MgZn2S3 (space group Pmn2_1)
functional: LDA
cell volume per atom: 20.0 A^3/atom

ordered PbHf0.5Ti0.5O3 (space group Pmm2)
functional: PBE
cell volume per atom: 13.9 A^3/atom

ordered Cd0.875Hg0.125Se (space group P3m1)
functional: PET-OMat-S (machine-learned potential)
cell volume per atom: 30.0 A^3/atom

akimotoite (MgSiO3) (space group R-3)
functional: PBE
cell volume per atom: 9.1 A^3/atom
measured: volume = 8.75 Å³/atom (diffraction)

SnSi5Ge6 (space group P3m1)
functional: PBEsol
cell volume per atom: 22.3 A^3/atom

Cs2HgInF6 (space group Fm-3m), at 3 GPa
functional: PBEsol
cell volume per atom: 18.5 A^3/atom

Y3ScO6 (space group R3), +0.5% (10-10) biaxial strain
functional: PBEsol
cell volume per atom: 13.6 A^3/atom

CaCO3 (space group Pnma), -1.6% biaxial strain in the (001) plane
functional: PET-OMat-S (machine-learned potential)
cell volume per atom: 12.8 A^3/atom
measured: unstrained CaCO3 (Pnma): volume = 11.35 Å³/atom (diffraction)

Bi3Sb (space group Pm)
functional: r2SCAN
cell volume per atom: 35.7 A^3/atom

W3C (space group Pnma), -1.6% (010) biaxial strain
functional: r2SCAN
cell volume per atom: 12.8 A^3/atom

Sc2FeO3S (space group P-6m2), spins alternating (10-10) planes
functional: PBEsol
cell volume per atom: 13.9 A^3/atom

ordered Ga0.5Al0.5As (space group Pmc2_1)
functional: LDA
cell volume per atom: 22.2 A^3/atom